Calculated properties

VTi3C3N (R3m), As on the N site, 1 in 4; HSE06; electronic DOS in a window of about ±0.4 eV centered on the Fermi energy: 0.214 states/eV per atom
TaW2MoP4 (P3m1), Hf on the W site (site 1 of 2), 1 in 8; r²SCAN; substitutional energy: -1.8 eV
Mn3Fe (I4/mmm), (100) slab, 8.7 Å film; PBEsol (remark: doubtful: the cells may differ in a second way, such as a distortion that only some of them made, so their differences needn't come from the stated change); workfunction: 4.7 eV
Cu2CdSiS4 (I-42m); PET-MAD-S 1.6 (machine-learned potential); compression modulus: 75 GPa
triiron tetraoxide (Amm2), Zr on the Fe site (site 1 of 2), 1 in 18; vdW-DF-cx; electronic DOS in a window of about ±0.4 eV centered on the Fermi energy: 0.667 states/eV per atom; spin polarisation near the Fermi level: -17.40 %; net spin magnetic moment per cell: 4.977 Bohr magnetons; largest local spin magnetic moment μ_spin: 3.689 Bohr magnetons
In3PAs2 (P63mc), neutral As-site vacancy (site 1 of 2), 36-atom cell; SCAN0 (remark: doubtful); calculated largest E_g near the Fermi energy: 0.234 eV; calculated energy separation between the highest filled and lowest empty states: 0.234 eV; vs lab value: undoped In3PAs2 (alloy, F-43m): band gap = 0.7 eV (0 K, transmission edge and photoluminescence)
Sc6BSe5 (C2/m); r²SCAN; cell length a: 6.618 Å; unit-cell parameter b: 11.45 Å; length of lattice vector c: 6.596 Å
SrCuGa2Al (I-4m2), (100) surface, 10.5 Å film; WC; electronic DOS in a window of about ±0.2 eV centered on the Fermi energy: 0.491 states/eV per atom
HfZrIr4Zn2 (I-4m2); MACE-MPA-0 (machine-learned potential); mean atomic volume: 16 Å³ per atom
Ba2Pt5Ga4 (Fmmm), Al substituting for Ga, 1 in 12; r²SCAN; cell length a: 5.776 Å; unit-cell parameter b: 10.30 Å; length of lattice vector c: 15.28 Å; average nearest-neighbor distance at the 5-coordinate dopant site: 2.524 Å; atomic volume change ΔΩ/Ω_0: 0.022 %
Fe2Co3Ge (P-3m1), Ni on the Fe site (site 2 of 3), 1 in 12; PBEsol; cell length a: 3.968 Å; length of lattice vector c: 9.765 Å; average nearest-neighbor distance at the 8-coordinate dopant site: 2.494 Å; atomic volume change ΔΩ/Ω_0: -0.544 %
magnesium disulfate (P-1), vanadium on the S site (4-fold site), 1 in 8; PBEsol; net spin magnetic moment per cell: 1 Bohr magnetons; largest local spin magnetic moment μ_spin: 0.284 Bohr magnetons
TiGeO4 (P21/c), (001) slab, 7.4 Å film; PBEsol+U; IP: 6.6 eV
KAuCl2 (P63/mmc), (11-20) slab, 12.4 Å film; WC; conduction band minimum below the vacuum level: 2.0 eV
strontium trisulfide, slab cut parallel to the (100) plane, about 13 Å thick, with Te for the outermost S; HSE06; calculated smallest valence-to-conduction band gap at the same k-point: 2.066 eV
AgCuF6 (R-3), (10-10) slab, 6.1 Å film; r2SCAN+rVV10; largest local spin magnetic moment μ_spin: 1.056 Bohr magnetons
L12 VPt3, Sr on the vanadium site, 1 in 8; PBEsol (remark: doubtful); net spin magnetic moment per cell: 7.218 Bohr magnetons
CaAu2Ge2 (I4/mmm), Sb on the Ge site, 1 in 10; vdW-DF3-opt2; electronic DOS in a window of about ±0.4 eV centered on the Fermi energy: 0.309 states/eV per atom
Mg8Sn2Se5STe4 (Pm); WC (remark: doubtful: it includes the strain energy of another functional's geometry); formation energy per atom: -0.9 eV/atom
LaHBr2 (P63/mmc), nanosheet, 1 layer; r2SCAN+rVV10; IP: 7.5 eV
Mg2Cd3SSe4 (R3m), (11-20) surface, 8.4 Å film; LAK; IP: 6.2 eV
HfTi3Cu2 (P4mm), (110) surface, 4.2 Å film; vdW-DF3-opt1 (remark: doubtful: it includes the strain energy of another functional's geometry); surface energy per unit area: 2.1 J/m2
Ni5Zn4In (P4/mmm); BEEF-vdW; electronic DOS in a window of about ±0.4 eV centered on the Fermi energy: 0.474 states/eV per atom
Ag5Sn (C2/m); PBEsol; electronic DOS in a window of about ±0.2 eV centered on the Fermi energy: 0.247 states/eV per atom
NiCuTe (P4/nmm); r²SCAN; formation energy per atom: -0.1 eV/atom
Zr3FeAl3Si2 (P31m); LAK; electronic DOS in a window of about ±0.4 eV centered on the Fermi energy: 0.567 states/eV per atom
CaSn2O4 (Imma), As on the Sn site (2-fold site), 25% As; mTASK; net spin magnetic moment per cell: 1 Bohr magnetons; largest local spin magnetic moment μ_spin: 0.428 Bohr magnetons
KCdSbCl6 (P312), (11-20) slab, 3.4 Å film; HSE06; calculated smallest valence-to-conduction band gap at the same k-point: 3.243 eV
Ta2WMoP4 (P-6m2), (11-20) slab, 8.1 Å film; LDA (remark: doubtful: it includes the strain energy of another functional's geometry); surface energy per unit area: 2.8 J/m2
Cs2NiBrCl5 (I4mm), I on the Cl site (site 1 of 2), 20% I; r²SCAN (remark: doubtful: two programs disagree under PBEsol); median photon energy hν for optical transitions: 2.927 eV
lead metastannate (R-3c), (11-20) slab, 11.6 Å film; r2SCAN+rVV10; IP: 5.9 eV
HfGe4SiN8 (R3m), C on the N site (next to 1 Si), 1 in 32; HSE06; calculated largest E_g near the Fermi energy: 1.600 eV; calculated energy separation between the highest filled and lowest empty states: 1.600 eV; net spin magnetic moment per cell: 1 Bohr magnetons; largest local spin magnetic moment μ_spin: 0.479 Bohr magnetons